DFT results

When Zn$_{4}$S$_{3}$Se (P3m1, trigonal) (uniaxial [11$\bar{2}$0] strain of +2%, laterally clamped) is calculated with HSE06@PBE, the calculated smallest valence-to-conduction band gap at the same k-point is 2.615 eV.

When In$_{2}$Ga$_{2}$AlSb$_{5}$ (C2, monoclinic) is calculated with LDA, the calculated electronic band gap is 0.00 eV.

We ran MACE-MPA-0 (machine-learned potential) on Pb2NbTiO6 (Pmm2) (remark: without LO-TO splitting) and found that its maximum zone-center phonon frequency (no LO-TO splitting) is 566 1/cm.

We ran PET-OMAD-S (machine-learned potential) on ZnTiRh$_{2}$ (Fm$\bar{3}$m, cubic) and found that its E$_{f}$ is -0.77 eV per atom.

We ran GLLB-SC on Sn$_{2}$ZrTiO$_{6}$ (Pmm2, orthorhombic) (under uniaxial strain of +1.5% in the [010] direction) and found that its calculated smallest valence-to-conduction band gap at the same k-point is 2.951 eV.

We ran PBE on antiperovskite ZnCNi$_{3}$ (+1% equibiaxial strain in (001)) (remark: doubtful) and found that its avg. in-plane stress (+ = tension) is 3.637 GPa.

When Ta$_{2}$HfNbCo$_{6}$Ge$_{2}$ (P3m1, trigonal) is calculated with MACE-MPA-0 (machine-learned potential) (remark: without LO-TO splitting), the maximum zone-center phonon frequency (no LO-TO splitting) is 319 1/cm.

When SrCu$_{2}$O$_{2}$ (I4$_{1}$/amd, tetragonal) (-0.8% equibiaxial strain in (001)) is calculated with MACE-MPA-0 (machine-learned potential), the energy relative to the unstrained structure is 0.527 meV per atom and the avg. in-plane stress (+ = tension) is -0.710 GPa.

When VCl$_{3}$ (R$\bar{3}$, rhombohedral) (under 4 GPa) is calculated with PBE+D3(BJ), the volume per atom is 19.3 Å3/atom. When VCl3 (R-3) at ambient pressure is measured, the volume is 22.62 Å³/atom (diffraction).

When Ge$_{2}$HfTiO$_{6}$ (I4mm, tetragonal) is calculated with mBJ, the directionally averaged hole effective mass (harmonic mean) is 0.738 m_e.

When GaAlN$_{2}$ (Pm, monoclinic) is calculated with PBEsol, the average of the 6 shortest interatomic distances from the Ga site is 2.092 Å.

We ran Tersoff (force field) on Ge$_{7}$Si (Pmm2, orthorhombic) (remark: without LO-TO splitting) and found that its maximum zone-center phonon frequency (no LO-TO splitting) is 424 1/cm.

We ran PET-OMat-S (machine-learned potential) on Ti$_{6}$CN$_{5}$ (C2/m, monoclinic) and found that its volume per atom is 9.7 Å3/atom.

We ran GLLB-SC on AgNCO (R3m, rhombohedral) and found that its directionally averaged hole effective mass (harmonic mean) is 1.156 m_e.

We ran r²SCAN on TiNiSi$_{4}$ (R$\bar{3}$m, rhombohedral) (remark: doubtful: it includes the strain energy of another functional's geometry) and found that its E$_{f}$ is -0.34 eV per atom.

When Sr2ZrHfO6 (Fm-3m) is calculated with r²SCAN, the E$_{f}$ is -3.58 eV per atom.